Simulation summary

Within HSE06@PBE, SbInF6 (R-3) is found to have a calculated Eg of 4.34 eV.

TiS (P63/mmc) was studied in HSE06, where its lowest zone-center optical phonon frequency (negative if imaginary) equals 259.7 1/cm.

Within r2SCAN-L, LiH3O2 (C2/m) (+0.75% (001) biaxial strain) is found to have an electron effective mass m* of 0.57 m0.

Nb2Se (P4/nmm) (+2% (001) biaxial strain) was studied in rVV10, where its D(E) averaged from about 0.2 eV below to about 0.2 eV above EF equals 0.635 states/eV per atom, its strain energy per atom equals 14.23 meV per atom and its ⟨σ∥⟩ (tension positive) equals 5.694 GPa.

Within PBEsol, V4Fe7RhSi4 (P-43m) is found to have a net spin moment of 0.25 Bohr magnetons per atom.

Within MS2, SnS3 (P4/nmm) is found to have a volume of 21.9 Å^3/atom.

Within LDA, NbNi2Si (Fm-3m) is found to have a D(E) averaged from about 0.2 eV below to about 0.2 eV above EF of 0.502 states/eV per atom and a mean carrier speed at the Fermi energy of 4.713 10⁵ m/s.

PbHgTe2 (C2/m) was studied in WC, where its D(E) averaged from about 0.2 eV below to about 0.2 eV above EF equals 0.250 states/eV per atom.

MnFePtNi (Pmmm) was studied in PBEsol, where its formation enthalpy equals -0.10 eV per atom.

ordered Cd0.5Zn0.5Se (P4/mmm) was studied in LDA, where its calculated Eg equals 0.00 eV. Measurements on Cd0.5Zn0.5Se (alloy, F-43m) find a band gap of 2.1 eV (experimental value quoted from Adachi's 2009 compilation).

Within LDA, Cu6Sn (R-3m) (+0.75% (10-10) biaxial strain) is found to have a D(E) averaged from about 0.2 eV below to about 0.2 eV above EF of 0.289 states/eV per atom.

Within r²SCAN, Ag2HgPbSe4 (Pmn21) is found to have a volume of 29.0 Å^3/atom.